DFT results

Crystal, Symmetry, Functional, Average volume per atom [Å³/atom], observed
ordered Sn₀.₅Si₀.₅O₂, "C222₁, #20", PBEsol, 16, -
C40 NbSi₂, "P6₂22, #180", PBEsol, 14, volume = 14.60 Å³/atom (diffraction)
TiSiC₂, "R3m, #160", PBEsol, 12, -
In₃Al₃Sb₂PAs₃, "P31m, #157", PBE, 28, -
TiSiO₄, "P321, #150", PBEsol, 19, -
La₂Pd₄AsP₃, "Amm2, #38", LDA, 17, -
AlN, "F4̄3m, #216", MACE-MPA-0 (machine-learned potential), 11, AlN (P63mc): volume = 10.43 Å³/atom (diffraction)
CdSn₂Te₃, "P3̄m1, #164", PET-OMat-S (machine-learned potential), 31, -
MgHfO3, C2/m, MACE-MPA-0 (machine-learned potential), 13, -
Ga2AlNAs2, I-4m2, PBE, 19, -
Zr₃Cd, "Pm3̄m, #221", PBEsol, 21, -
Ga₄Al₂SbP₂N₃, "Pm, #6", PET-MAD-S 1.6 (machine-learned potential), 16, -